DFT results

Formula & Symmetry & System & expt. & Method & Result \\
\hline
MgHfO3 & R3c & - & - & Boltzmann equation in r2SCAN & ratio of coherence conductivity κc to total lattice thermal conductivity κL at 300 K (BTE with the r2SCAN functional) 2.00 %; lattice thermal conductivity anisotropy ratio κ_max/κ_min at 300 K (BTE, r2SCAN) 1.20; lattice thermal conductivity along the least conductive direction at 300 K (r2SCAN) 11.3 W/m·K; mean relative phonon linewidth at 300 K (BTE, r2SCAN) 1.30 %; average κL at 300 K (BTE, r2SCAN) 12.07 W/m·K \\
cubic magnesium aluminum oxide & No. 227 & temperature: 600 & - & Boltzmann equation in PET-OMat, on a structure that the potential relaxed and DFT didn't & fractional contribution of the wave-like channel to κph at T = 600 K from the BTE using a machine-learning potential (MLP) 9.74 %; 4ph share of the total scattering rate of heat-carrying phonons at 600 K (phonon BTE with an ML potential) 6.6 %; κ-weighted median phonon MFP (MLIP, BTE, 600 K) 23.4 nm; lattice contribution to the a-axis thermal conductivity at 600 K (MLFF + BTE) 12.90 W/m·K; b-axis lattice thermal conductivity at 600 K (machine-learned interatomic potential, phonon BTE) 12.90 W/m·K; κL along c at 600 K (MLIP-BTE) 12.90 W/m·K \\
orthorhombic strontium yttrium oxide & No. 62 & - & band gap 6.1 eV (vacuum-ultraviolet reflectance) & an optimally tuned hybrid with spin-orbit coupling & calculated band gap 6.19 eV \\
Al4(P2S6)3 & C2 & - & - & r2SCAN+rVV10 & κph,a (300 K, r2SCAN BTE) 7.91 W/m·K; lattice thermal conductivity along the b axis at 300 K (BTE, r2SCAN) 7.92 W/m·K; c-axis κ_lat at 300 K from first-principles Boltzmann transport (r²SCAN) 2.46 W/m·K; phonon mean-free-path at a normalised accumulated thermal conductivity of 0.5 at 300 K (Peierls–Boltzmann equation, r²SCAN) 78.6 nm; lattice contribution to the thermal conductivity at 300 K (directional average, single isotope per element, r2SCAN + BTE) 5.95 W/m·K; four-phonon scattering rate of heat-carrying phonons normalized to their total rate at 300 K (Boltzmann equation, r2SCAN functional) 4.0 % \\
In4SnO8 & C2/m & - & - & HSE06 hybrid DFT & HSE06 lattice thermal conductivity in the a direction at 300 K from the phonon BTE 5.24 W/m·K; lattice thermal conductivity κb at 300 K from HSE06 BTE calculations 15.31 W/m·K; lattice thermal cond. κ_latt ∥ c (T = 300 K, HSE06, Boltzmann eq.) 6.66 W/m·K; κ-weighted median phonon MFP (HSE06, BTE, 300 K) 38.3 nm; κL,avg (300 K, isotopically pure, BTE, HSE06) 9.11 W/m·K; HSE06-BTE ratio of four-phonon to total scattering for heat-conducting modes at T = 300 K 7.1 % \\
CuAuTe2Se2 & P21/m & - & - & HSE06 hybrid DFT & calculated band gap 0.00 eV \\
(101) orthorhombic SrCaTi2O6 surface & No. 63 & - & - & r2SCAN+rVV10 & valence band maximum below the vacuum level 6.65 eV \\
orthorhombic ScTiN & No. 26 & - & - & r2SCAN, from the optical spectrum & free-carrier plasma frequency ωp 1.41 eV \\
O3-NaScO2 & - & temperature: 300, grain: 20, mass of: Na, mass: 6.9 & - & Boltzmann equation in r2SCAN, with Na's mass set to 6.9 & wave-like tunneling fraction of the lattice thermal conductivity at 300 K from the Boltzmann transport equation in r2SCAN with the mass of one element altered 1.00 %; four-phonon contribution to the total scattering rate of heat-carrying phonons at 300 K with one element's mass modified (BTE, r2SCAN) 8.0 %; Λ50 at 300 K (phonon BTE, r2SCAN, mass of one element changed) 21.1 nm; r2SCAN phonon thermal conductivity in the a direction at 300 K from Boltzmann transport theory with one element's mass artificially altered 23.04 W/m·K; phonon thermal conductivity along the b axis at T = 300 K from r²SCAN Boltzmann transport calculations with the mass of one atomic species modified 23.04 W/m·K; r²SCAN Boltzmann transport lattice thermal conductivity κ_lat along c at 300 K with an artificial mass for one element 7.83 W/m·K \\
(100) monoclinic AgZnGaS3 surface & No. 4 & - & - & r2SCAN+rVV10 & surface energy per unit area 0.52 J/m² \\
tetragonal Sc2SiS & No. 141 & - & - & r2SCAN+rVV10 & volume per atom 19.0 Å3/atom \\
tetragonal AgIn3As2Te2 & No. 115 & - & - & r2SCAN meta-GGA & density ρ 5.71 g cm⁻³; ΔE vs. competing phases 11 meV per atom; atomisation energy per atom 2.91 eV per atom \\
ScFe10Si2 & C2/m & - & - & r2SCAN meta-GGA & density ρ 6.75 g cm⁻³; ΔE vs. competing phases 33 meV per atom; atomisation energy per atom 4.81 eV per atom; D(EF) 0.62 per eV per atom \\
B1 strontium telluride & - & - & - & r2SCAN+rVV10 & magnetization M 0.00 μB per atom \\
orthorhombic Li2Ba6Zn & No. 69 & gap: HSE06, wavelength: 248, period: 100, width: 30, height: 150 & - & Meep, on r2SCAN & WGP extinction ratio at 248 nm 4.9 dB; TM transmittance of the wire-grid polarizer at 248 nm 27 % \\
orthorhombic Cu3SbSe3 & No. 62 & - & formation enthalpy -164 kJ/mol (powder, 298 K, EMF) & HSE06+D3 & E_f -0.22 eV per atom \\
monoclinic Cu4FeGe2S7 & No. 5 & - & - & Meep, on r2SCAN with the gap of HSE06 & WGP extinction ratio at 248 nm 29.8 dB; TM transmittance of the wire-grid polarizer at 248 nm 45 % \\
V5Ge & Cmmm & - & - & r2SCAN meta-GGA & volume per atom 13.3 Å3/atom \\
delafossite CuFeO2 & R-3m & - & - & r2SCAN+U with independent particles and r2SCAN+U's gap & IPA optical dielectric constant 6.75; α at λ = 589 nm 9.93 per μm; photovoltaic efficiency limit for an absorber thickness of 50 nm 15.5 % \\
monoclinic NbV3O8 & No. 8 & - & - & HSE06 hybrid DFT & volume per atom 12.1 Å3/atom \\
trigonal Er3CSe2 & No. 164 & - & - & r2SCAN meta-GGA & electrical resistivity of a square nanowire 8 nm wide at 300 K (r2SCAN) 52.8 μΩ·cm \\
zinc-blende GaP & F-43m & - & - & an optimally tuned hybrid (PBE-based) & optimally tuned short-range exact-exchange fraction 22.6 %; quadratic spread of the Wannier function used to tune the functional 3.54 Å² \\
tetragonal ZnBeSe2 & No. 122 & - & - & ensemble Monte Carlo (on r2SCAN's valleys corrected by HSE06) & electron drift velocity reduction from E_peak to 2E_peak 13 %; electron peak velocity v_peak 1.32 10⁷ cm/s; electric field to reach 90% of the maximum electron drift velocity 67 kV/cm; Monte Carlo electron mobility along the field 280 cm²/Vs; average carrier energy for electrons under a 20 kV/cm applied field 0.045 eV; average electron transit velocity for the first 50 nm traveled in a 20 kV/cm field 0.44 10⁷ cm/s \\
orthorhombic Pr2TiO5 & No. 62 & - & - & BSE on r2SCAN & X-ray linear dichroism (XLD) at the oxygen K edge 3.20 Mb; Bethe-Salpeter exciton binding energy Eb of the first O 1s absorption peak 1.7 eV \\